{"formula": "CdHgSSe", "sg": "P3m1", "case": "+1.5% uniaxial strain along [11-20]", "xc": "PET-OMat-S (machine-learned potential)", "remark": "without LO-TO splitting", "highest phonon wavenumber at q = 0 (without LO–TO splitting) [1/cm]": 229}
{"formula": "Mo2Cr2CN3", "sg": "P3m1", "xc": "PET-OMat-S (machine-learned potential)", "remark": "without LO-TO splitting", "highest phonon wavenumber at q = 0 (without LO–TO splitting) [1/cm]": 685}
{"formula": "Co7PtPd6", "sg": "P4/mmm", "xc": "MACE-MPA-0 (machine-learned potential)", "remark": "without LO-TO splitting", "highest phonon wavenumber at q = 0 (without LO–TO splitting) [1/cm]": 212}
{"formula": "AuInS2", "case": "atomically thin sheet, on the lattice of AuInSe2", "xc": "DFT (PBE)", "remark": "without LO-TO splitting", "highest phonon wavenumber at q = 0 (without LO–TO splitting) [1/cm]": 281}
{"formula": "Cd3ZnTe4", "sg": "P3m1", "xc": "Stillinger-Weber (force field)", "remark": "without LO-TO splitting", "highest phonon wavenumber at q = 0 (without LO–TO splitting) [1/cm]": 261}
{"formula": "WMoSe3Te", "sg": "P3m1", "case": "+0.8% biaxial strain in the (0001) plane", "xc": "rev-vdW-DF2", "remark": "without LO-TO splitting", "highest phonon wavenumber at q = 0 (without LO–TO splitting) [1/cm]": 334}
{"formula": "Al2PAs", "sg": "R3m", "case": "at 2 GPa", "xc": "DFT (PBE)", "remark": "without LO-TO splitting", "highest phonon wavenumber at q = 0 (without LO–TO splitting) [1/cm]": 421}
{"formula": "Ge9C", "sg": "Imm2", "xc": "PET-OMat-S (machine-learned potential)", "remark": "without LO-TO splitting", "highest phonon wavenumber at q = 0 (without LO–TO splitting) [1/cm]": 596}
{"formula": "C", "case": "sheet", "xc": "GFN1-xTB (tight binding)", "remark": "without LO-TO splitting", "highest phonon wavenumber at q = 0 (without LO–TO splitting) [1/cm]": 1508}
{"formula": "KNaGeF6", "sg": "F-43m", "case": "-1% biaxial strain in the (001) plane", "xc": "PET-MAD-S 1.6+D3(BJ) (machine-learned potential)", "remark": "without LO-TO splitting", "highest phonon wavenumber at q = 0 (without LO–TO splitting) [1/cm]": 635}
{"formula": "GaAl2BN4", "sg": "Pmm2", "xc": "rev-vdW-DF2", "remark": "without LO-TO splitting", "highest phonon wavenumber at q = 0 (without LO–TO splitting) [1/cm]": 1079}
{"formula": "InGaSSe", "sg": "P-6m2", "case": "+1.5% biaxial strain in the (0001) plane", "xc": "PBE+D3(BJ)", "remark": "without LO-TO splitting", "highest phonon wavenumber at q = 0 (without LO–TO splitting) [1/cm]": 305}
{"formula": "MgCdSSe", "sg": "P3m1", "xc": "DFT (PBE)", "remark": "without LO-TO splitting", "highest phonon wavenumber at q = 0 (without LO–TO splitting) [1/cm]": 292}
{"formula": "calcium fluoride (CaF2)", "sg": "Fm-3m", "case": "at 2.5 GPa", "xc": "DFT (PBEsol)", "remark": "without LO-TO splitting", "highest phonon wavenumber at q = 0 (without LO–TO splitting) [1/cm]": 334, "observed": "CaF2 (fluorite, Fm-3m) at ambient pressure: highest zone-centre phonon = 320 cm⁻¹ (Raman spectroscopy)"}
{"formula": "NbWAl10", "sg": "P312", "xc": "MACE-MPA-0 (machine-learned potential)", "remark": "without LO-TO splitting", "highest phonon wavenumber at q = 0 (without LO–TO splitting) [1/cm]": 346}
{"formula": "WSSe", "sg": "P-3m1", "case": "-1.5% uniaxial strain along [11-20]", "xc": "PBE+D3(BJ)", "remark": "without LO-TO splitting", "highest phonon wavenumber at q = 0 (without LO–TO splitting) [1/cm]": 423, "observed": "WSSe (P3m1): highest zone-centre phonon = 422 cm⁻¹ (film, 1 layer, 10 K, Raman)"}
{"formula": "GeSiO4", "sg": "Cmmm", "case": "+2.4% uniaxial strain along [100], other dimensions held", "xc": "DFT (PBEsol)", "remark": "without LO-TO splitting", "highest phonon wavenumber at q = 0 (without LO–TO splitting) [1/cm]": 850}
{"formula": "Cd2AsI", "sg": "R3m", "xc": "optB88-vdW", "remark": "without LO-TO splitting", "highest phonon wavenumber at q = 0 (without LO–TO splitting) [1/cm]": 210}
{"formula": "boron nitride (BN)", "case": "atomically thin sheet, +1.5% biaxial strain in its plane", "xc": "MS2", "remark": "without LO-TO splitting", "highest phonon wavenumber at q = 0 (without LO–TO splitting) [1/cm]": 1305}
{"formula": "MgHgZn2O4", "sg": "P3m1", "case": "+6.75% shear strain between [0001] and [1-100]", "xc": "DFT (PBE)", "remark": "without LO-TO splitting", "highest phonon wavenumber at q = 0 (without LO–TO splitting) [1/cm]": 556}
{"formula": "InGaAl2P4", "sg": "P-4m2", "xc": "DFT (PBE)", "remark": "without LO-TO splitting", "highest phonon wavenumber at q = 0 (without LO–TO splitting) [1/cm]": 443}
{"formula": "MgCuO2", "sg": "Cm", "xc": "MACE-MPA-0 (machine-learned potential)", "remark": "without LO-TO splitting", "highest phonon wavenumber at q = 0 (without LO–TO splitting) [1/cm]": 523}
{"formula": "LuCu2Li", "sg": "Fm-3m", "case": "on the lattice of LuCu2In", "xc": "DFT (PBEsol)", "remark": "without LO-TO splitting", "highest phonon wavenumber at q = 0 (without LO–TO splitting) [1/cm]": 324}
{"formula": "B2 ruthenium aluminide", "case": "-2.4% biaxial strain in the (001) plane", "xc": "DFT (PBEsol)", "remark": "without LO-TO splitting", "highest phonon wavenumber at q = 0 (without LO–TO splitting) [1/cm]": 345}
{"formula": "Mg3ZnO4", "sg": "P3m1", "xc": "DFT-LDA", "remark": "without LO-TO splitting", "highest phonon wavenumber at q = 0 (without LO–TO splitting) [1/cm]": 659}
{"formula": "CuAgAl", "sg": "Pmmm", "xc": "DFT (PBEsol)", "remark": "without LO-TO splitting", "highest phonon wavenumber at q = 0 (without LO–TO splitting) [1/cm]": 323}
{"formula": "NiAg", "sg": "R-3m", "case": "+1% uniaxial strain along [0001]", "xc": "SevenNet-l3i5 (machine-learned potential)", "remark": "without LO-TO splitting", "highest phonon wavenumber at q = 0 (without LO–TO splitting) [1/cm]": 222}
{"formula": "NaH2P3O9", "sg": "P-1", "xc": "SevenNet-l3i5 (machine-learned potential)", "remark": "without LO-TO splitting", "highest phonon wavenumber at q = 0 (without LO–TO splitting) [1/cm]": 3345}
{"formula": "CaZn5O6", "sg": "P31m", "xc": "rigid-ion Morse (force field)", "remark": "without LO-TO splitting", "highest phonon wavenumber at q = 0 (without LO–TO splitting) [1/cm]": 689}
{"formula": "PbSnAs2", "sg": "R3m", "xc": "PET-OMAD-S+D3(BJ) (machine-learned potential)", "remark": "without LO-TO splitting", "highest phonon wavenumber at q = 0 (without LO–TO splitting) [1/cm]": 242}
{"formula": "HfWO4", "sg": "Pc", "xc": "PET-OMat-S (machine-learned potential)", "remark": "without LO-TO splitting", "highest phonon wavenumber at q = 0 (without LO–TO splitting) [1/cm]": 738}
{"formula": "marcasite iron(II) disulfide", "case": "+0.8% uniaxial strain along [001]", "xc": "DFT (PBE)", "remark": "without LO-TO splitting", "highest phonon wavenumber at q = 0 (without LO–TO splitting) [1/cm]": 462, "observed": "unstrained FeS2 (Pnnm): highest zone-centre phonon = 455 cm⁻¹ (Raman scattering)"}